Simulation summary

When the (001) surface of α-MgH2 (P42/mnm) (15.0 Å film) is calculated with rev-vdW-DF2, the ionization potential is 5.6 eV.

When rokühnite (H4FeO2Cl2) is calculated with DFT (PBE), the lattice constant a is 7.956 Å, the lattice constant b is 8.401 Å and the lattice constant c is 3.723 Å. As measured, it has a = 7.352, b = 8.561, c = 3.637 Å (298 K, X-ray powder diffraction, on the paper's own axes).

We ran DFT (PBE) on thiospinel CuTi2S4 (Fd-3m) and found that its volume is 18 Å³/atom. In experiments on it, the volume is 17.89 Å³/atom (293 K, diffraction).

We ran DFT (PBEsol) on the tetragonal PbSn4Se5 (100) surface (#139) (4.2 Å film) and found that its electron affinity is 3.6 eV.